Computed values

Task: estimate the EAM (force field) result for the Ag-Cu-Al compound AgCuAl<sub>2</sub> [No. 187] (remark: doubtful: it relaxed to a cell whose proportions differ from the given one's by over 8%).
Answer: Hill-averaged shear modulus G<sub>H</sub> 29.17 GPa, E<sub>Hill</sub> 79.97 GPa, C<sub>11</sub> 168.1 GPa, C<sub>12</sub> 99.47 GPa, C<sub>13</sub> 71.18 GPa and C<sub>33</sub> 128.2 GPa

Task: estimate the GGA-PBE result for TiSiO4 [F-43m].
Answer: Hill-averaged shear modulus G<sub>H</sub> 25.51 GPa, E<sub>Hill</sub> 71.10 GPa, C<sub>11</sub> 133.8 GPa, C<sub>12</sub> 100.3 GPa and C<sub>44</sub> 33.83 GPa

Task: estimate the PET-OMat-S (machine-learned potential) result for the platinum cobalt nickel silicide PtCoNiSi6 [I4mm].
Answer: Hill-averaged shear modulus G<sub>H</sub> 41.89 GPa, E<sub>Hill</sub> 114.7 GPa, C<sub>11</sub> 217.8 GPa, C<sub>12</sub> 91.24 GPa, C<sub>13</sub> 125.7 GPa and C<sub>33</sub> 201.3 GPa

Q: What does PET-OMAD-S (machine-learned potential) give for ordered Si<sub>0.5</sub>Sn<sub>0.5</sub> [No. 51]?
A: The Hill-averaged shear modulus G<sub>H</sub> is 25.03 GPa, the E<sub>Hill</sub> is 65.69 GPa, the Poisson's ratio (Voigt–Reuss–Hill average) is 0.312, the theoretical Vickers hardness (H<sub>v</sub>, empirical model) is 3.780 GPa, the polycrystalline longitudinal sound velocity is 4.476 km s⁻¹ and the shear sound speed (polycrystalline) is 2.339 km s⁻¹.

Q: What does PET-OMat-S (machine-learned potential) give for TiIrSi2 [Pmmm]?
A: The Hill-averaged shear modulus G<sub>H</sub> is 33.54 GPa, the E<sub>Hill</sub> is 94.61 GPa, the Poisson's ratio (Voigt–Reuss–Hill average) is 0.410, the polycrystalline longitudinal sound velocity is 4.989 km s⁻¹, the shear sound speed (polycrystalline) is 1.945 km s⁻¹ and the θ<sub>D</sub> from elastic constants is 273.2 K.

Q: What does SevenNet-0 (machine-learned potential) give for Mg2CdCaTe4 [Cm]?
A: The Hill-averaged shear modulus G<sub>H</sub> is 8.78 GPa, the E<sub>Hill</sub> is 24.32 GPa, the Poisson's ratio (Voigt–Reuss–Hill average) is 0.385, the polycrystalline longitudinal sound velocity is 3.447 km s⁻¹, the shear sound speed (polycrystalline) is 1.493 km s⁻¹ and the θ<sub>D</sub> from elastic constants is 150.0 K.

Task: estimate the PET-OMAD-S+D3(BJ) (machine-learned potential) result for N<sub>2</sub>SiZn [No. 160].
Answer: Hill-averaged shear modulus G<sub>H</sub> 96.17 GPa, E<sub>Hill</sub> 247.1 GPa, C<sub>11</sub> 346.4 GPa, C<sub>12</sub> 116.7 GPa, C<sub>13</sub> 102.2 GPa and C<sub>33</sub> 387.6 GPa

Task: estimate the PET-OMat-S (machine-learned potential) result for Hg<sub>5</sub>S<sub>2</sub>Se<sub>2</sub>Te [No. 160].
Answer: Hill-averaged shear modulus G<sub>H</sub> 14.59 GPa, E<sub>Hill</sub> 39.12 GPa, C<sub>11</sub> 59.78 GPa, C<sub>12</sub> 33.09 GPa, C<sub>13</sub> 27.66 GPa and C<sub>33</sub> 71.68 GPa

Q: What does PET-OMAD-S (machine-learned potential) give for the Ba-Hg compound BaHg [No. 221]?
A: The Hill-averaged shear modulus G<sub>H</sub> is 14.06 GPa, the E<sub>Hill</sub> is 35.88 GPa, the C<sub>11</sub> is 41.98 GPa, the C<sub>12</sub> is 18.97 GPa, the C<sub>44</sub> is 16.08 GPa and the Poisson's ratio (Voigt–Reuss–Hill average) is 0.276.

Task: estimate the GGA-PBE result for Li<sub>6</sub>SnWS<sub>8</sub> (lithium tin tungsten sulfide) [No. 111].
Answer: Hill-averaged shear modulus G<sub>H</sub> 4.37 GPa, E<sub>Hill</sub> 11.31 GPa, C<sub>11</sub> 25.97 GPa, C<sub>12</sub> 2.48 GPa, C<sub>13</sub> 1.56 GPa and C<sub>33</sub> 20.31 GPa

Task: estimate the PET-OMat-S (machine-learned potential) result for RuCo<sub>3</sub>Si<sub>8</sub> (ruthenium cobalt silicide) [No. 65].
Answer: Hill-averaged shear modulus G<sub>H</sub> 56.93 GPa and E<sub>Hill</sub> 153.3 GPa

Task: estimate the PET-OMat-S (machine-learned potential) result for AsFeMnO<sub>6</sub>Sr [No. 146] (remark: not the ground state).
Answer: Hill-averaged shear modulus G<sub>H</sub> 63.47 GPa, E<sub>Hill</sub> 155.5 GPa, C<sub>11</sub> 213.4 GPa, C<sub>12</sub> 79.98 GPa, C<sub>13</sub> 38.74 GPa and C<sub>33</sub> 139.2 GPa

Q: What does GGA-PBE give for HgTe (mercury telluride) [No. 216] (constrained to the CdTe lattice) (remark: doubtful)?
A: The Hill-averaged shear modulus G<sub>H</sub> is 11.92 GPa, the E<sub>Hill</sub> is 32.27 GPa, the C<sub>11</sub> is 45.67 GPa, the C<sub>12</sub> is 32.48 GPa, the C<sub>44</sub> is 17.70 GPa and the Poisson's ratio (Voigt–Reuss–Hill average) is 0.354.
Experimentally, unstrained HgTe (F-43m) has a shear modulus of 14.6 GPa (290 K, Hill average from single-crystal stiffnesses), a Young's modulus of 39.4 GPa (290 K, Hill average from single-crystal stiffnesses), a C11 of 53.86 GPa (single crystal, 290 K, ultrasonic), a C44 of 20.4 GPa (single crystal, 290 K) and a Poisson's ratio of 0.35 (290 K, Hill average from single-crystal stiffnesses). Experimentally, unstrained HgTe (cubic, F-43m) has a C12 of 36.6 GPa.

Task: estimate the PET-OMAD-S+D3(BJ) (machine-learned potential) result for NaLiS [P63/mmc].
Answer: Hill-averaged shear modulus G<sub>H</sub> 28.23 GPa, E<sub>Hill</sub> 68.32 GPa, C<sub>11</sub> 102.8 GPa, C<sub>12</sub> 28.65 GPa, C<sub>13</sub> 27.29 GPa and C<sub>33</sub> 34.60 GPa

Task: estimate the r2SCAN meta-GGA result for wurtzite AlSb [No. 186].
Answer: Hill-averaged shear modulus G<sub>H</sub> 31.74 GPa, E<sub>Hill</sub> 80.01 GPa, C<sub>11</sub> 102.4 GPa, C<sub>12</sub> 37.06 GPa and C<sub>13</sub> 25.67 GPa
Experiment gives AlSb (F-43m) a shear modulus of 33 GPa (polycrystal, 298 K). Experiment gives AlSb (zincblende, F-43m) a Young's modulus of 79.4 GPa (isotropic polycrystal average).

Task: estimate the GGA-PBE result for AsBInN [No. 156].
Answer: Hill-averaged shear modulus G<sub>H</sub> 62.34 GPa, E<sub>Hill</sub> 157.1 GPa, C<sub>11</sub> 205.8 GPa, C<sub>12</sub> 61.85 GPa, C<sub>13</sub> 40.58 GPa and C<sub>33</sub> 289.6 GPa

Q: What does r2SCAN meta-GGA give for ZB InP?
A: The Hill-averaged shear modulus G<sub>H</sub> is 34.83 GPa, the E<sub>Hill</sub> is 88.75 GPa, the C<sub>11</sub> is 95.33 GPa, the C<sub>12</sub> is 50.51 GPa and the C<sub>44</sub> is 46.81 GPa.
Experimentally, it has a shear modulus of 33 GPa, a Young's modulus of 93.8 GPa (zincblende, isotropic polycrystal average), a C11 of 102.2 GPa (zinc blende, 300 K), a C12 of 56.1 GPa and a C44 of 46 GPa (cubic ZnS structure).

Task: estimate the rigid-ion Morse (force field) result for CaSrSn<sub>2</sub>O<sub>6</sub> (calcium strontium tin oxide) [No. 225].
Answer: Hill-averaged shear modulus G<sub>H</sub> 93.62 GPa, E<sub>Hill</sub> 234.3 GPa, C<sub>11</sub> 300.9 GPa, C<sub>12</sub> 85.20 GPa, C<sub>44</sub> 85.18 GPa and Poisson's ratio (Voigt–Reuss–Hill average) 0.251

Q: What does MACE-MPA-0 (machine-learned potential) give for In<sub>2</sub>Na<sub>2</sub>O<sub>3</sub>Se [No. 44]?
A: The Hill-averaged shear modulus G<sub>H</sub> is 19.33 GPa, the E<sub>Hill</sub> is 51.69 GPa, the Poisson's ratio (Voigt–Reuss–Hill average) is 0.337, the polycrystalline longitudinal sound velocity is 4.023 km s⁻¹, the shear sound speed (polycrystalline) is 1.995 km s⁻¹ and the θ<sub>D</sub> from elastic constants is 258.2 K.

Task: estimate the GGA-PBEsol result for InScN2 [P3m1] (on the lattice of InAlN2).
Answer: Hill-averaged shear modulus G<sub>H</sub> 28.32 GPa, E<sub>Hill</sub> 81.83 GPa, C<sub>11</sub> 307.1 GPa, C<sub>12</sub> 234.2 GPa and C<sub>13</sub> 213.9 GPa

Q: What does r2SCAN meta-GGA give for MoN<sub>2</sub> (molybdenum nitride) [No. 194]?
A: The Hill-averaged shear modulus G<sub>H</sub> is 216.7 GPa, the E<sub>Hill</sub> is 539.0 GPa, the C<sub>11</sub> is 545.8 GPa, the C<sub>12</sub> is 191.8 GPa and the C<sub>13</sub> is 196.6 GPa.

Q: What does PET-MAD-S 1.6 (machine-learned potential) give for PbZnS<sub>2</sub> (lead zinc sulfide) [No. 166]?
A: The Hill-averaged shear modulus G<sub>H</sub> is 22.52 GPa, the E<sub>Hill</sub> is 61.40 GPa, the C<sub>11</sub> is 101.3 GPa, the C<sub>12</sub> is 64.98 GPa, the C<sub>13</sub> is 52.38 GPa and the C<sub>33</sub> is 132.3 GPa.

Task: estimate the GGA-PBE result for InGaSe<sub>3</sub> (indium gallium selenide) [No. 194].
Answer: Hill-averaged shear modulus G<sub>H</sub> 16.09 GPa, E<sub>Hill</sub> 43.87 GPa, C<sub>11</sub> 73.97 GPa, C<sub>12</sub> 59.22 GPa, C<sub>13</sub> 29.86 GPa and C<sub>33</sub> 96.80 GPa

Task: estimate the PET-OMat-S (machine-learned potential) result for In3PSb2 [P3m1].
Answer: Hill-averaged shear modulus G<sub>H</sub> 20.42 GPa, E<sub>Hill</sub> 52.59 GPa, C<sub>11</sub> 72.79 GPa, C<sub>12</sub> 28.70 GPa, C<sub>13</sub> 21.00 GPa and C<sub>33</sub> 84.56 GPa